First-principles data

1. Pd5 Sn1 (space group C2/m, No. 12): GGA-PBEsol density of states within about 0.2 eV of the Fermi level 0.711 states/eV per atom
2. Pt1 Rh3 (space group P4/mmm, No. 123): GGA-PBEsol density of states within about 0.2 eV of the Fermi level 1.342 states/eV per atom, mean Fermi velocity 4.139 10⁵ m/s, Drude plasma energy (mean over directions) 8.197 eV, Drude plasma energy (in the basal plane) 8.499 eV, Drude plasma energy (along c) 7.556 eV, resistivity times mean free path, ρλ (mean over directions) 4.146 10⁻¹⁶ Ω m²
3. Ru3 Ti2 Zr1 (space group P4/mmm, No. 123): OFR2 density of states within about 0.2 eV of the Fermi level 0.257 states/eV per atom
4. cobalt diantimonide (space group I4/mcm, No. 140): MS-B86bl density of states within about 0.2 eV of the Fermi level 0.840 states/eV per atom
5. Mo3Co3Al2 (space group R32), at 4 GPa: rev-vdW-DF2 density of states within about 0.2 eV of the Fermi level 0.876 states/eV per atom
6. Ir2 S1 Se5 Zr1 (space group Cm, No. 8): optB88-vdW density of states within about 0.2 eV of the Fermi level 0.483 states/eV per atom
7. C15 TaV$_2$: LDA density of states within about 0.2 eV of the Fermi level 1.385 states/eV per atom
8. C1 N4 Ta2 W3 (space group P$\bar{6}$m2, No. 187): GGA-PBEsol density of states within about 0.2 eV of the Fermi level 0.407 states/eV per atom, shear modulus (Hill average) 173.2 GPa, Young's modulus (Hill average) 449.9 GPa, elastic constant C11 641.5 GPa, elastic constant C12 212.0 GPa, elastic constant C13 227.0 GPa
9. Al5 Ti2 W1 (space group Pmm2, No. 25): WC density of states within about 0.2 eV of the Fermi level 0.577 states/eV per atom
10. La1 Li1 Mg1 Pd2 (space group I$\bar{4}$m2, No. 119), +0.8% [100] uniaxial strain: HSE density of states within about 0.2 eV of the Fermi level 0.448 states/eV per atom
11. Bi1 Pd3 (space group Pmmn, No. 59), in the Pd$_3$Sn lattice: BLYP density of states within about 0.2 eV of the Fermi level 0.537 states/eV per atom
12. Pd1 V1 (space group Pmma, No. 51): r²SCAN density of states within about 0.2 eV of the Fermi level 1.190 states/eV per atom, mean Fermi velocity 2.893 10⁵ m/s
13. dimolybdenum nitride (space group P$\bar{3}$1m, No. 162), in the V$_2$N lattice: LDA density of states within about 0.2 eV of the Fermi level 0.578 states/eV per atom
14. Au1 Ga1 N1 Sr1 (space group P4/nmm, No. 129): SCAN (remark: doubtful) density of states within about 0.2 eV of the Fermi level 0.268 states/eV per atom
15. L21 MnPd$_2$In: TPSS density of states within about 0.2 eV of the Fermi level 0.468 states/eV per atom, mean Fermi velocity 7.233 10⁵ m/s, spin polarisation near the Fermi level -21.75 %, largest spin moment on one atom 3.921 μB; vs experiment: ordered moment 4.3 μB (powder, for Mn, neutron diffraction)
16. Mo2 Pt1 Ti1 (space group Ama2, No. 40): LAK density of states within about 0.2 eV of the Fermi level 0.869 states/eV per atom
17. Hf1 In1 Zr1 (space group P4/nmm, No. 129), -3.6% biaxial strain parallel to (110), zero out-of-plane strain: LDA density of states within about 0.2 eV of the Fermi level 0.886 states/eV per atom
18. Ni3Cu2 (space group R-3m), at 8 GPa: HISS density of states within about 0.2 eV of the Fermi level 0.357 states/eV per atom, spin polarisation near the Fermi level -45.18 %, largest spin moment on one atom 1.128 μB
19. Sc3RhIn2 (space group P4/mmm): HISS density of states within about 0.2 eV of the Fermi level 0.416 states/eV per atom
20. Ga3 Mn1 Ru4 (space group R$\bar{3}$m, No. 166), in the MnCo$_4$Ga$_3$ lattice: r2SCAN+rVV10 density of states within about 0.2 eV of the Fermi level 0.559 states/eV per atom, spin polarisation near the Fermi level 27.30 %, largest spin moment on one atom 2.610 μB
21. Ag1 Sb1 Sn2 (space group R$\bar{3}$m, No. 166): WC density of states within about 0.2 eV of the Fermi level 0.430 states/eV per atom, mean Fermi velocity 9.480 10⁵ m/s
22. In1 Ti2 (space group P6$_3$/mmc, No. 194): LDA density of states within about 0.2 eV of the Fermi level 1.308 states/eV per atom
23. Al4 La1 (space group I4/mmm, No. 139), in the SrAl$_4$ lattice: GGA-PBEsol density of states within about 0.2 eV of the Fermi level 0.541 states/eV per atom
24. Ga1 In2 Zr1 (space group P4/mmm, No. 123): HSE12s density of states within about 0.2 eV of the Fermi level 0.343 states/eV per atom, mean Fermi velocity 7.035 10⁵ m/s
25. Ag1 Al1 Hf1 Pd1 (space group F$\bar{4}$3m, No. 216), 10 GPa: HISS+SOC density of states within about 0.2 eV of the Fermi level 0.267 states/eV per atom, mean Fermi velocity 6.782 10⁵ m/s
26. Ta7 Ti1 (space group P4/mmm, No. 123): HSE density of states within about 0.2 eV of the Fermi level 1.217 states/eV per atom
27. Ba1 Ir1 O6 Rh1 (space group P312, No. 149), +0.5% [0001] uniaxial strain: LDA density of states within about 0.2 eV of the Fermi level 0.672 states/eV per atom, energy relative to the unstrained cell 0.087 meV/atom, uniaxial stress, positive in tension 0.360 GPa
28. LaYSeS (space group R3m): LDA (VWN) density of states within about 0.2 eV of the Fermi level 0.469 states/eV per atom, mean Fermi velocity 4.594 10⁵ m/s
29. Hf2 Ru1 (space group I4/mmm, No. 139): GGA-PBEsol density of states within about 0.2 eV of the Fermi level 0.987 states/eV per atom, mean Fermi velocity 3.388 10⁵ m/s, Drude plasma energy (mean over directions) 4.564 eV, Drude plasma energy (in the basal plane) 5.112 eV, Drude plasma energy (along c) 3.200 eV, resistivity times mean free path, ρλ (mean over directions) 9.993 10⁻¹⁶ Ω m²
30. γ-TiAl (space group P4/mmm): r²SCAN density of states within about 0.2 eV of the Fermi level 0.793 states/eV per atom, mean Fermi velocity 4.092 10⁵ m/s, shear modulus (Hill average) 77.16 GPa, Young's modulus (Hill average) 191.1 GPa, elastic constant C11 212.1 GPa, elastic constant C12 65.37 GPa; vs experiment: TiAl (γ, P4/mmm): shear modulus 75.7 GPa (298 K), Young's modulus 170 GPa (approximate value)
31. Hf2GaC (space group P63/mmc): MS0 density of states within about 0.2 eV of the Fermi level 0.276 states/eV per atom
32. C1 Nb2 Si1 (space group Pmm2, No. 25), in the W$_2$CSi lattice: LDA density of states within about 0.2 eV of the Fermi level 0.687 states/eV per atom, mean Fermi velocity 3.079 10⁵ m/s